{"compound": "monoclinic AsPN2Cl4", "space_group": "Cm", "method": "DFT (LDA)", "remark": "doubtful: it includes the strain energy of another functional's geometry", "formation energy [eV/atom]": -0.50}
{"compound": "tetragonal MgPbZrHfO6", "space_group": "I-4", "method": "DFT-PBEsol", "formation energy [eV/atom]": -2.78}
{"compound": "monoclinic Fe2CoMn", "space_group": "P2/m", "method": "DFT-PBEsol", "formation energy [eV/atom]": 0.08}
{"compound": "orthorhombic NbOTe", "space_group": "Cmmm", "method": "DFT-PBEsol", "formation energy [eV/atom]": -1.29}
{"compound": "rock-salt CrN", "space_group": "Fm-3m", "method": "DFT-PBEsol", "remark": "not the ground state", "formation energy [eV/atom]": -0.50, "experimental value": "formation enthalpy = -121 kJ/mol, or -0.627 eV/atom (298 K)"}
{"compound": "tetragonal Th2Ga", "space_group": "I4/mcm", "method": "DFT (r2SCAN)", "formation energy [eV/atom]": -0.42}
{"compound": "trigonal CuZn2O3", "space_group": "P3m1", "method": "DFT (LDA)", "remark": "doubtful: it includes the strain energy of another functional's geometry", "formation energy [eV/atom]": -1.38}
{"compound": "tetragonal MnGe3Se3Te", "space_group": "P4/mmm", "method": "DFT-PBEsol", "remark": "not the ground state", "formation energy [eV/atom]": -0.16}
{"compound": "monoclinic Ta3VSe10", "space_group": "Cm", "method": "RPBE", "remark": "doubtful: it includes the strain energy of another functional's geometry", "formation energy [eV/atom]": -0.26}
{"compound": "orthorhombic MgCuO2", "space_group": "Pmn21", "method": "DFT-PBE", "remark": "doubtful", "formation energy [eV/atom]": -1.47}
{"compound": "monoclinic ZrGeSi2O8", "space_group": "C2", "method": "DFT-PBEsol", "formation energy [eV/atom]": -2.57}
{"compound": "trigonal AlBSb2", "space_group": "P3m1", "method": "PET-OMat-S (machine-learned potential)", "formation energy [eV/atom]": 0.32}
{"compound": "trigonal AlVC2", "space_group": "P3m1", "method": "SCAN", "remark": "doubtful: it includes the strain energy of another functional's geometry", "formation energy [eV/atom]": 0.06}
{"compound": "monoclinic TiHfMoSi6", "space_group": "P2", "method": "PET-MAD-S 1.6 (machine-learned potential)", "formation energy [eV/atom]": -0.44}
{"compound": "hexagonal InGaS2", "space_group": "P-6m2", "method": "PBE+D3(BJ)", "formation energy [eV/atom]": -0.65}
{"compound": "tetragonal LaHgAl3", "space_group": "I4mm", "method": "SevenNet-0 (machine-learned potential)", "formation energy [eV/atom]": -0.41}
{"compound": "h-ZrRuP", "space_group": "P-62m", "method": "DFT-PBEsol", "formation energy [eV/atom]": -1.21}
{"compound": "orthorhombic In2Al2PSb3", "space_group": "Pmm2", "method": "PET-MAD-S 1.6 (machine-learned potential)", "formation energy [eV/atom]": -0.28}
{"compound": "Mg2Cu3O5", "space_group": "R3m", "method": "DFT-PBE", "formation energy [eV/atom]": -1.30}
{"compound": "tetragonal ZnSnO2", "space_group": "P4mm", "method": "DFT (LDA)", "formation energy [eV/atom]": -1.38}
{"compound": "monoclinic RbLaMn4As4", "space_group": "C2/m", "method": "WC", "remark": "doubtful: it includes the strain energy of another functional's geometry", "formation energy [eV/atom]": -0.46}
{"compound": "rutile-type silica", "method": "DFT-PBE", "remark": "doubtful: it includes the strain energy of another functional's geometry", "formation energy [eV/atom]": -2.57, "experimental value": "formation enthalpy = -874.4 kJ/mol (stishovite, 298 K)"}
{"compound": "trigonal Cd6S2Se3Te", "space_group": "P3m1", "method": "DFT (LDA)", "formation energy [eV/atom]": -0.54}
{"compound": "tetragonal Sr2SnZrO6", "space_group": "P4/mmm", "method": "DFT-PBE", "formation energy [eV/atom]": -2.71}
{"compound": "cubic lanthanum ferrite", "space_group": "Pm-3m", "method": "revTPSS", "remark": "doubtful: it includes the strain energy of another functional's geometry", "formation energy [eV/atom]": -2.41, "experimental value": "LaFeO3 (Pnma): formation enthalpy = -1351 kJ/mol, or -2.801 eV/atom (compiled experimental thermochemistry)"}
{"compound": "In4PAs2Sb", "space_group": "Amm2", "method": "vdW-DF-cx", "remark": "doubtful: it includes the strain energy of another functional's geometry", "formation energy [eV/atom]": -0.12}
{"compound": "trigonal Ti2SSe3", "space_group": "P-3m1", "system": "P-3m1 ordering, 25% unlike pairs", "method": "r2SCAN+rVV10", "remark": "doubtful: it includes the strain energy of another functional's geometry", "formation energy [eV/atom]": -1.35}
{"compound": "Ba3HfPb2O9", "space_group": "P4/mmm", "method": "WC", "remark": "doubtful: it includes the strain energy of another functional's geometry", "formation energy [eV/atom]": -2.32}
{"compound": "tetragonal LuMnHg2", "space_group": "P4/mmm", "method": "MACE-MPA-0 (machine-learned potential)", "formation energy [eV/atom]": -0.09}
{"compound": "orthorhombic Fe3Co2Pt", "space_group": "Cmmm", "method": "MACE-MPA-0 (machine-learned potential)", "remark": "doubtful: it relaxed to a cell whose proportions differ from the given one's by over 8%", "formation energy [eV/atom]": -0.05}
{"compound": "Rb2KMn2O4", "space_group": "Cmcm", "method": "PBE+U", "formation energy [eV/atom]": -1.73}
{"compound": "monoclinic InB2N3", "space_group": "C2/m", "method": "SevenNet-l3i5 (machine-learned potential)", "remark": "doubtful: it includes the strain energy of another functional's geometry", "formation energy [eV/atom]": -0.43}